First-principles data

* AlGaInP<sub>3</sub> in Cm, monoclinic: PET-MAD-S 1.6 (machine-learned potential) E<sub>f</sub> -0.53 eV/atom
* MnCo in Pm-3m, +3% biaxial strain in the (111) plane: PBEsol mean atomic volume 11.6 Å³ per atom
* WNbSe<sub>3</sub>S, atomically thin sheet, strained +3.2% along both in-plane axes: PBE density of electronic states g(E) within roughly 0.2 eV on either side of the Fermi level 0.485 states/eV per atom
* tetragonal lanthanum dicarbide in I4/mmm, tetragonal: MACE-MPA-0 (machine-learned potential) mean atomic volume 17.2 Å³ per atom; vs measured: volume = 16.95 Å³/atom (diffraction)
* Pb<sub>3</sub>CdCs<sub>4</sub>Br<sub>12</sub> in Im-3m, cubic: HSE06@PBE calculated direct band gap 3.017 eV
* cuprous bromide (CuBr) in P6<sub>3</sub>/mmc, hexagonal: PBE0 calculated direct band gap 2.437 eV; vs measured: CuBr (cubic, F-43m): band gap = 2.94 eV (300 K, direct)
* Sn<sub>2</sub>CuAg<sub>5</sub> in Pmm2, orthorhombic, uniaxial [100] strain of +2.4%: PET-MAD-S 1.6 (machine-learned potential) E<sub>strain</sub> 2.052 meV per atom, uniaxial stress (+ tensile, − compressive) 1.476 GPa
* CdMnS2 in Cm, -0.8% uniaxial strain along [010]: LDA net spin moment 0.00 μ_B/atom
* Sn<sub>4</sub>LiNaAs<sub>4</sub> in P2/m, monoclinic, +0.8% isotropic strain within the (001) plane: r2SCAN mean atomic volume 25.2 Å³ per atom
* wurtzite CdSe in P63mc, +3% uniaxial strain along [11-20]: MACE-MPA-0+D3(BJ) (machine-learned potential) lowest q = 0 optical phonon frequency ν<sub>opt</sub> (minus sign if imaginary) 29.73 cm-1
* tetragonal strontium stannate in I4/mcm, tetragonal, +1.5% isotropic strain within the (100) plane: SevenNet-l3i5 (machine-learned potential) E<sub>strain</sub> 4.996 meV per atom, average in-plane normal stress (+ tensile, − compressive) 3.786 GPa
* Zn<sub>2</sub>HgCdTe<sub>4</sub> in Cm, monoclinic, +3% uniaxial deformation along [010], cell otherwise fixed: PBE+D3(BJ) calculated direct band gap 0.257 eV
* zirconium orthosilicate (ZrSiO<sub>4</sub>) in Cmmm, orthorhombic: PET-MAD-S 1.6 (machine-learned potential) mean atomic volume 10.3 Å³ per atom; vs measured: ZrSiO4 (I41/amd): volume = 10.99 Å³/atom (diffraction)
* scandium aluminate (ScAlO<sub>3</sub>) in I4/mcm, tetragonal: PBE calculated band gap 2.77 eV
* Ni<sub>2</sub>CoMg<sub>6</sub> in P2, monoclinic, ε<sub>biax</sub> = +2% in the (001) plane, all other strains zero: EAM (force field) (remark: doubtful: it relaxed to a cell whose proportions differ from the given one's by over 8%) E<sub>strain</sub> 6.003 meV per atom, average in-plane normal stress (+ tensile, − compressive) 2.365 GPa
* monoclinic GeBiSbTe4 in P2, +2.4% equibiaxial strain in (001): PBE unit cell dimension a 7.587 Å, b lattice parameter 9.384 Å, c-axis lattice parameter 7.286 Å, mass per unit volume 6.226 g/cc, mean nearest-neighbour (NN) spacing 2.881 Å, distance from bismuth to the closest atom in its first coordination shell 2.964 Å